| Crystal | Space group | System | Theory | Remark | Result | expt. |
|---|---|---|---|---|---|---|
| NbScSe<sub>2</sub>Te<sub>2</sub> | Pmn2<sub>1</sub>, No. 31 | sheet, thickness 1 layer | optB88-vdW | - | work function 5.38 eV | - |
| BeAuSb | P6<sub>3</sub>mc, No. 186 | - | DFT-PBEsol | - | a-axis lattice constant 4.342 Å; lattice constant c 7.202 Å; mass per unit volume 9.254 g/cm3; mean nearest-neighbour (NN) spacing 2.458 Å; shortest interatomic distance 2.426 Å | - |
| InGaSe2 | P-3m1 | sheet, 3 layers | r²SCAN+D3(BJ) | doubtful | VBM depth below vacuum 5.81 eV | - |
| magnesium dichloride | Pna2<sub>1</sub>, No. 33 | - | DFT-r2SCAN | - | V/N 28.2 Å³/atom | MgCl2 (P-3m1): volume = 22.68 Å³/atom (diffraction) |
| AgCu<sub>3</sub>Li<sub>4</sub>S<sub>4</sub> | I-42m, No. 121 | - | DFT-HSE06 | - | calculated band gap E<sub>g</sub> 1.64 eV | - |
| Ni<sub>2</sub>CoFe<sub>2</sub> | I4/mmm, No. 139 | (110) facet, 3.5-Å-thick slab | DFT-PBEsol | - | density of states within about 0.2 eV of the Fermi energy 1.312 states/eV per atom; spin polarisation of the electronic states near the Fermi level -69.18 %; largest local magnetic moment (spin contribution) 2.834 μ_B | - |
| Ga<sub>3</sub>Te<sub>2</sub>Se | C2/m, No. 12 | Cd<sub>Ga</sub> center (next to 1 Ga, 2 Se and 1 Te), sublattice concentration 1/18 | rSCAN | doubtful | total magnetic moment per cell 0.456 μ_B; largest local magnetic moment (spin contribution) 0.056 μ_B | - |
| Cu<sub>3</sub>Ni | Pmmm, No. 47 | (110) facet, 4.2-Å-thick slab | PET-MAD-S 1.6 (machine-learned potential) | - | E<sub>surf</sub> 1.79 J m-2 | - |
| MoW<sub>2</sub>NbSe<sub>8</sub> | Pmm2, No. 25 | P<sub>Se</sub> center (site 1 of 4), sublattice concentration 1/16 | rev-vdW-DF2 | doubtful | density of states within about 0.4 eV of the Fermi energy 0.372 states/eV per atom | - |
| hcp palladium | - | (0001) facet, 4.6-Å-thick slab | DFT-PBEsol | - | work function 5.35 eV | Pd (fcc, Fm-3m): work function = 4.97 eV (photoelectric) |
| Bi<sub>2</sub>Sb<sub>2</sub>SeTe<sub>5</sub> | Pm, No. 6 | sheet, layer count 2 | DFT (LDA) | doubtful | VBM depth below vacuum 4.98 eV | - |
| SnSi<sub>4</sub>GeC<sub>4</sub> | Cm, No. 8 | - | DFT-PBE | - | average distance d<sub>avg</sub> from Ge to the 4 nearest atoms 2.338 Å; average distance d<sub>avg</sub> from C to the 4 nearest atoms 2.001 Å | - |
| SnGeSeTe | R3m | - | DFT-PBEsol | - | V/N 26.2 Å³/atom | - |
| BiScSeTe2 | - | neutral Bi vacancy in a sheet, 20-atom cell, from the pure elements | PET-OMAD-S (machine-learned potential) | - | defect formation enthalpy ΔH<sub>f</sub> 1.44 eV | - |
| Mg4AsBr5 | P-62m, hexagonal | - | SCAN | - | calculated band gap E<sub>g</sub> 2.40 eV | - |
| InGaAs2 | Amm2 | Zn substituting for Ga (site 1 of 2), 1 in 8 | DFT-PBE | - | energy of substitution 0.66 eV | - |